First-principles data

Q: What does DFT (PBE) give for trigonal Mg6Se5Te (#156) (remark: without LO-TO splitting)?
A: The highest phonon wavenumber at q = 0 (without LO–TO splitting) is 316 cm^-1.

Task: estimate the MACE-MPA-0 (machine-learned potential) result for Pb2NbSnO6 (P4/mmm) (remark: without LO-TO splitting).
Answer: highest phonon wavenumber at q = 0 (without LO–TO splitting) 587 cm^-1

Q: What does DFT (PBEsol) give for B2 RhY (remark: without LO-TO splitting)?
A: The highest phonon wavenumber at q = 0 (without LO–TO splitting) is 146 cm^-1.

Task: estimate the PET-OMat-S (machine-learned potential) result for KNaSn7 (P3m1) (remark: without LO-TO splitting).
Answer: highest phonon wavenumber at q = 0 (without LO–TO splitting) 127 cm^-1

Task: estimate the PET-OMat-S (machine-learned potential) result for orthorhombic TiO2 (#62) (remark: without LO-TO splitting).
Answer: highest phonon wavenumber at q = 0 (without LO–TO splitting) 979 cm^-1
Experimentally, TiO2 (rutile, P42/mnm) has a highest zone-centre phonon of 826 cm⁻¹ (Raman-active B2g mode).

Q: What does PET-OMat-S (machine-learned potential) give for orthorhombic Ag3Co (#25) (remark: without LO-TO splitting)?
A: The highest phonon wavenumber at q = 0 (without LO–TO splitting) is 183 cm^-1.

Task: estimate the DFT (PBE) result for orthorhombic TiSnBa2O6 (#38) (remark: without LO-TO splitting).
Answer: highest phonon wavenumber at q = 0 (without LO–TO splitting) 653 cm^-1

Task: estimate the vdW-DF2 result for hexagonal CuAl (#187) (+0.8% biaxial strain in the (0001) plane) (remark: without LO-TO splitting).
Answer: highest phonon wavenumber at q = 0 (without LO–TO splitting) 277 cm^-1

Q: What does PET-OMat-S (machine-learned potential) give for cubic Ni2Hf (#227) (on the lattice of HfZn2) (remark: without LO-TO splitting)?
A: The highest phonon wavenumber at q = 0 (without LO–TO splitting) is 225 cm^-1.

Task: estimate the PET-OMAD-S+D3(BJ) (machine-learned potential) result for rhombohedral InScN2 (#166) (+1% biaxial strain in the (10-10) plane) (remark: without LO-TO splitting).
Answer: highest phonon wavenumber at q = 0 (without LO–TO splitting) 579 cm^-1

Task: estimate the SevenNet-l3i5 (machine-learned potential) result for monoclinic In2GeSiO7 (#8) (remark: without LO-TO splitting).
Answer: highest phonon wavenumber at q = 0 (without LO–TO splitting) 1031 cm^-1

Task: estimate the MACE-MPA-0 (machine-learned potential) result for trigonal TiMg2O4 (#164) (remark: without LO-TO splitting).
Answer: highest phonon wavenumber at q = 0 (without LO–TO splitting) 738 cm^-1
When TiMg2O4 (alloy, Fd-3m) is measured, the highest zone-centre phonon is 728 cm⁻¹ (Raman spectroscopy).

Q: What does DFT (PBE) give for cubic perovskite TiBaO3 (remark: without LO-TO splitting)?
A: The highest phonon wavenumber at q = 0 (without LO–TO splitting) is 453 cm^-1.
Experiment gives TiBaO3 (P4mm) a highest zone-centre phonon of 515 cm⁻¹ (single crystal, Raman).

Task: estimate the PBE+D3(BJ) result for tetragonal InLiO2 (#129) (+1.5% biaxial strain in the (001) plane) (remark: without LO-TO splitting).
Answer: highest phonon wavenumber at q = 0 (without LO–TO splitting) 695 cm^-1

Task: estimate the SevenNet-0+D3(BJ) (machine-learned potential) result for 1T-HfSe2 (P-3m1) (remark: without LO-TO splitting).
Answer: highest phonon wavenumber at q = 0 (without LO–TO splitting) 204 cm^-1

Q: What does revTPSS give for AlSb (F-43m) (at 1.5 GPa) (remark: without LO-TO splitting)?
A: The highest phonon wavenumber at q = 0 (without LO–TO splitting) is 320 cm^-1.
In experiments on AlSb (F-43m) at ambient pressure, the highest zone-centre phonon is 319 cm⁻¹ (infrared reststrahlen reflectivity).

Q: What does MACE-MPA-0+D3(BJ) (machine-learned potential) give for HgZnSe2 (P3m1) (remark: without LO-TO splitting)?
A: The highest phonon wavenumber at q = 0 (without LO–TO splitting) is 225 cm^-1.

Q: What does PBE+D3(BJ) give for rhombohedral AlLiNCl (#160) (remark: without LO-TO splitting)?
A: The highest phonon wavenumber at q = 0 (without LO–TO splitting) is 642 cm^-1.

Q: What does SevenNet-l3i5 (machine-learned potential) give for Ca2ZrTiO6 (P4/mmm) (remark: without LO-TO splitting)?
A: The highest phonon wavenumber at q = 0 (without LO–TO splitting) is 832 cm^-1.

Task: estimate the PET-OMat-S (machine-learned potential) result for trigonal HgPbS2 (#156) (remark: without LO-TO splitting).
Answer: highest phonon wavenumber at q = 0 (without LO–TO splitting) 242 cm^-1

Task: estimate the MACE-MPA-0 (machine-learned potential) result for rhombohedral Co2RhPt (#166) (remark: without LO-TO splitting).
Answer: highest phonon wavenumber at q = 0 (without LO–TO splitting) 228 cm^-1

Task: estimate the DFT (PBEsol) result for rock-salt ZrN (Fm-3m) (remark: without LO-TO splitting).
Answer: highest phonon wavenumber at q = 0 (without LO–TO splitting) 500 cm^-1

Q: What does PBE+D3(BJ) give for γ-InSe (R3m) (+0.5% biaxial strain in the (0001) plane) (remark: without LO-TO splitting)?
A: The highest phonon wavenumber at q = 0 (without LO–TO splitting) is 220 cm^-1.
Experimentally, unstrained InSe (gamma (layered), R3m) has a highest zone-centre phonon of 227 cm⁻¹ (Raman).

Q: What does PET-MAD-S 1.6 (machine-learned potential) give for ZrTaN2 (P-6m2) (-1.5% uniaxial strain along [11-20]) (remark: without LO-TO splitting)?
A: The highest phonon wavenumber at q = 0 (without LO–TO splitting) is 701 cm^-1.

Q: What does DFT (PBE) give for trigonal ZnCdMgO3 (#156) (remark: without LO-TO splitting)?
A: The highest phonon wavenumber at q = 0 (without LO–TO splitting) is 507 cm^-1.

Q: What does GFN1-xTB (tight binding) give for a freestanding sheet of MoWS4 (+1% biaxial strain in its plane) (remark: without LO-TO splitting)?
A: The highest phonon wavenumber at q = 0 (without LO–TO splitting) is 427 cm^-1.

Task: estimate the DFT (PBE) result for K2ClBr (R-3m) (+2.25% biaxial strain in the (0001) plane) (remark: without LO-TO splitting).
Answer: highest phonon wavenumber at q = 0 (without LO–TO splitting) 138 cm^-1

Q: What does PET-OMat-S (machine-learned potential) give for orthorhombic Ba3B2P4 (#19) (remark: without LO-TO splitting)?
A: The highest phonon wavenumber at q = 0 (without LO–TO splitting) is 1152 cm^-1.

Task: estimate the DFT (PBEsol) result for tetragonal In2ZnTe4 (#82) (at 1.5 GPa) (remark: without LO-TO splitting).
Answer: highest phonon wavenumber at q = 0 (without LO–TO splitting) 192 cm^-1
Measurements on In2ZnTe4 (I-4) at ambient pressure find a highest zone-centre phonon of 171 cm⁻¹ (far-infrared reflectivity).

Q: What does optB86b-vdW give for CsCl-type LiAg (remark: without LO-TO splitting)?
A: The highest phonon wavenumber at q = 0 (without LO–TO splitting) is 328 cm^-1.

Q: What does SevenNet-l3i5+D3(BJ) (machine-learned potential) give for BaCl2 (P-62m) (-1% uniaxial strain along [11-20]) (remark: without LO-TO splitting)?
A: The highest phonon wavenumber at q = 0 (without LO–TO splitting) is 220 cm^-1.

Q: What does revPBE give for orthorhombic ZrSiO4 (#65) (remark: without LO-TO splitting)?
A: The highest phonon wavenumber at q = 0 (without LO–TO splitting) is 808 cm^-1.
Experiment gives ZrSiO4 (zircon, tetragonal, I41/amd) a highest zone-centre phonon of 1008 cm⁻¹ (Raman spectroscopy).